Simulation summary

formula & symmetry & case & method & remark & result & measured \\
\hline
cubic Co2FeSi & #221 & - & PBEsol+DMFT & - & maximum dynamically screened moment of a d shell in the paramagnetic state 2.583 μ_B; largest instantaneous d-shell moment m_inst 2.789 μ_B & - \\
hexagonal Nb3GaC2 & #194 & Sc dopant on a Nb site (Sc_{Nb}) (3-fold site), site fraction 1/24 & r2SCAN+SOC & doubtful: it includes the strain energy of another functional's geometry & substitution energy -0.45 eV & - \\
cubic Hf3N4 & I-43d & - & TM & - & calculated widest band gap in the vicinity of the Fermi level 1.063 eV; calculated E_LUMO − E_HOMO 1.063 eV & band gap 2.05 eV (soft X-ray absorption and emission spectroscopy) \\
tetragonal Ca2Rh & #140 & (101) surface plane, film thickness 11.5 Å & r2SCAN+SOC & - & DOS within ~0.2 eV of E_F 0.590 states/eV per atom & - \\